Calculated properties

r2SCAN gives γ-TaON a mean phonon frequency (Ta) of 177 cm-1, a mean phonon frequency (O) of 419 cm-1 and a mean phonon frequency (N) of 555 cm-1.
r2SCAN predicts that NaSr2AlP3 (C2/m) (temperature: 600 K) has a frequency below which heat is carried (50%) of 36 cm-1 and a frequency below which heat is carried (90%) of 200 cm-1.
r2SCAN predicts that MgZr2O5 (Cmcm) has a volume of 13.5 Å³/atom.
r2SCAN + spin-orbit coupling gives electrons in pseudowollastonite-type SrGeO3 (C2/c) a Seebeck coefficient at 900 K (doping 1e+18 per cm³) of -535 μV/K, a Seebeck coefficient at 900 K (doping 1e+19 per cm³) of -339 μV/K and a Seebeck coefficient at 900 K (doping 1e+20 per cm³) of -157 μV/K.
r2SCAN predicts that Hg3BeS4 (I-42m) has a mean longitudinal polar phonon of 23 meV.
HSE06 + spin-orbit coupling gives n-type carriers in CuInTiS4 (Imma) a highest power factor over relaxation time (300 K) of 4.6 ×10¹⁰ W/(m K² s), a highest power factor over relaxation time (600 K) of 13 ×10¹⁰ W/(m K² s) and a highest power factor over relaxation time (900 K) of 22 ×10¹⁰ W/(m K² s).
r2SCAN gives LiUO2(BO3) (P21/c) (at 300 K) a lattice thermal conductivity within one 100 nm grain (a) of 1.4 W/(m K), a lattice thermal conductivity within one 100 nm grain (b) of 2.0 W/(m K) and a lattice thermal conductivity within one 100 nm grain (c) of 3.6 W/(m K).
r2SCAN+U gives usovite-type Ba2CaCuCr2F14 (temperature: 300 K) a median free path (heat carriers) of 13 nm, a median speed (heat carriers) of 2.1 km/s and a median lifetime (heat carriers) of 5.6 ps.
r2SCAN+rVV10 predicts that HgCd4Se5 (R3m) (temperature: 300 K) has a lattice thermal conductivity within one 100 nm grain (a) of 1.3 W/(m K), a lattice thermal conductivity within one 100 nm grain (b) of 1.3 W/(m K) and a lattice thermal conductivity within one 100 nm grain (c) of 0.60 W/(m K).
r2SCAN gives Ba(PF6)2 (P1) a refractive indices for light polarised (at θ = 29° from z and φ = −172° from x) of 1.388, a refractive indices for light polarised (at θ = 61° from z and φ = 0° from x) of 1.396 and a refractive indices for light polarised (at θ = 86° from z and φ = 92° from x) of 1.403.
r2SCAN predicts that CaB2S4 (Cccm) (at 300 K) has a frequency below which heat is carried in 100 nm grains (50%) of 141 cm-1 and a frequency below which heat is carried in 100 nm grains (90%) of 286 cm-1.
HSE06 + spin-orbit coupling predicts that n-type carriers in beta-PbO (Pbcm) has a Seebeck coefficient at 300 K (doping 1e+18 per cm³) of -484 μV/K, a Seebeck coefficient at 300 K (doping 1e+19 per cm³) of -288 μV/K, a Seebeck coefficient at 300 K (doping 1e+20 per cm³) of -118 μV/K and a Seebeck coefficient at 300 K (doping 1e+21 per cm³) of -24 μV/K.
r2SCAN gives wulfenite (PbMoO4) a rms displacement along one axis at 0 K (Pb) of 0.038 Å, a rms displacement along one axis at 0 K (Mo) of 0.038 Å and a rms displacement along one axis at 0 K (O) of 0.066 Å.
r2SCAN+U gives GdCu3Fe4O12 (Im-3) a vibrational free energy (50 K) of 67 meV/atom, a vibrational free energy (100 K) of 66 meV/atom, a vibrational free energy (200 K) of 58 meV/atom, a vibrational free energy (298 K) of 43 meV/atom, a vibrational free energy (600 K) of -38 meV/atom and a vibrational free energy (1000 K) of -202 meV/atom.
r2SCAN + spin-orbit coupling gives SrInAsO (P6_3mc) a undoped carriers of each sign (900 K) of 6e+15 per cm³.
r2SCAN gives InV3O9 (C2/c) a strongest infrared line of 786 cm-1, a strongest infrared line's intensity of 3444 km/mol, a total infrared intensity of 16318 km/mol and a highest polar longitudinal frequency of 1044 cm-1.
HSE06 + spin-orbit coupling predicts that free holes in La5AgSe8 (I-4) has a Seebeck coefficient at 900 K (doping 1e+18 per cm³) of 734 μV/K, a Seebeck coefficient at 900 K (doping 1e+19 per cm³) of 536 μV/K, a Seebeck coefficient at 900 K (doping 1e+20 per cm³) of 337 μV/K and a Seebeck coefficient at 900 K (doping 1e+21 per cm³) of 140 μV/K.
HSE06 + spin-orbit coupling predicts that InNbO3 (R-3) has a undoped conductivity over relaxation time (a, 900 K) of 0.0011 ×10¹⁸ per Ω m s and a undoped conductivity over relaxation time (c, 900 K) of 0.00077 ×10¹⁸ per Ω m s.
HSE06 + spin-orbit coupling gives free holes in LaRhTeO6 (P-31c) (remark: The holes are so heavy that they may hop rather than move in bands, which the calculation assumes) a Seebeck coefficient at 600 K (doping 1e+18 per cm³) of 863 μV/K, a Seebeck coefficient at 600 K (doping 1e+19 per cm³) of 664 μV/K, a Seebeck coefficient at 600 K (doping 1e+20 per cm³) of 466 μV/K and a Seebeck coefficient at 600 K (doping 1e+21 per cm³) of 266 μV/K.
r2SCAN predicts that BaLa2PtO5 (P4/mbm) (temperature: 600 K) has a lattice thermal conductivity within one 100 nm grain (a) of 1.4 W/(m K), a lattice thermal conductivity within one 100 nm grain (b) of 1.4 W/(m K) and a lattice thermal conductivity within one 100 nm grain (c) of 1.6 W/(m K).
r2SCAN gives ZrPN3 (C2/c) (remark: without LO-TO splitting) a top optical phonon of 1093 cm-1.
r2SCAN gives MnCo4Al5 (P4/mmm) a vibrational free energy (50 K) of 51 meV/atom, a vibrational free energy (100 K) of 50 meV/atom, a vibrational free energy (200 K) of 41 meV/atom, a vibrational free energy (298 K) of 24 meV/atom, a vibrational free energy (600 K) of -70 meV/atom and a vibrational free energy (1000 K) of -252 meV/atom.
r2SCAN gives SrTiTeO6 (P312) (temperature: 300 K) a lattice thermal conductivity of 6.0 W/(m K), an isotopically pure lattice thermal conductivity of 6.0 W/(m K), a lattice thermal conductivity in 100 nm grains of 4.2 W/(m K), a lattice thermal diffusivity of 2.7 mm²/s, an isochoric heat capacity of 2.20 MJ/(m³ K) and a heat capacity weighted anharmonic linewidth percent of frequency of 1.8.
HSE06 + spin-orbit coupling gives free holes in Sr2Ta2O7 (Fd-3m) a Seebeck coefficient at 300 K (doping 1e+18 per cm³) of 665 μV/K, a Seebeck coefficient at 300 K (doping 1e+19 per cm³) of 467 μV/K, a Seebeck coefficient at 300 K (doping 1e+20 per cm³) of 274 μV/K and a Seebeck coefficient at 300 K (doping 1e+21 per cm³) of 109 μV/K.
r2SCAN predicts that Ta2GaC MAX phase (P63/mmc) has a zero point swelling of 0.40 % of volume, a volume at 300 K of 14.28 Å³/atom, a density at 300 K of 12.90 g/cm³, a static bulk modulus of 209 GPa, a bulk modulus at 0 K of 206 GPa and a bulk modulus at 300 K of 202 GPa. As measured, Ta2GaC (P63/mmc) has a density of 13.05 g/cm³ (theoretical density from lattice parameters).
r2SCAN gives AgCu2VSe4 (P-42m) a powder d of 1.49 pm/V, a largest d with pump and harmonic polarised alike of 2.04 pm/V and a Miller ratio of 0.007 pm/V.
r2SCAN gives Ba2N2F (C2/c) (temperature: 300 K) (remark: metallic, and in good metals electrons carry most of the heat; the lattice part leaves out scattering by electrons, so may be too high) a lattice thermal conductivity (a) of 1.0 W/(m K), a lattice thermal conductivity (b) of 2.0 W/(m K) and a lattice thermal conductivity (c) of 2.4 W/(m K).
r2SCAN gives BaIr2P2 (I4/mmm) a mean on site force constant (Ba) of 52 N/m, a mean on site force constant (Ir) of 253 N/m and a mean on site force constant (P) of 177 N/m.
r2SCAN+U predicts that Bi2NiMnO6 (C2/c) (temperature: 600 K) has a lattice thermal conductivity (a) of 1.6 W/(m K), a lattice thermal conductivity (b) of 1.5 W/(m K) and a lattice thermal conductivity (c) of 1.5 W/(m K).
HSE06 + spin-orbit coupling gives holes in Ca3Ga2O6 (I4/mmm) a Seebeck coefficient at 300 K (doping 1e+18 per cm³) of 550 μV/K, a Seebeck coefficient at 300 K (doping 1e+19 per cm³) of 352 μV/K, a Seebeck coefficient at 300 K (doping 1e+20 per cm³) of 158 μV/K and a Seebeck coefficient at 300 K (doping 1e+21 per cm³) of 57 μV/K.
r2SCAN predicts that HfTe4 (P4/mcc) has a plasma energy of 1.7 eV, a root mean square Fermi speed of 0.55 ×10⁶ m/s, a states of both spins at Fermi level of 0.12 per eV per atom, an electron phonon coupling lambda of 0.17, a transport electron phonon coupling of 0.19 and a phonon energy below which half of the transport coupling lies of 8.6 meV.
r2SCAN gives MoSe2 (P-6m2) a refractive indices for light polarised (across c) of 3.808 and a refractive indices for light polarised (along c) of 2.141. In the lab, MoSe2 (2H, P63/mmc) shows a refractive index of 3.26 (at 400 nm, Kramers-Kronig reflectivity). In the lab, MoSe2 (layered, uniaxial, P63/mmc) shows a refractive index of 4.21 (at 1550 nm, in the basal plane, spectroscopic ellipsometry).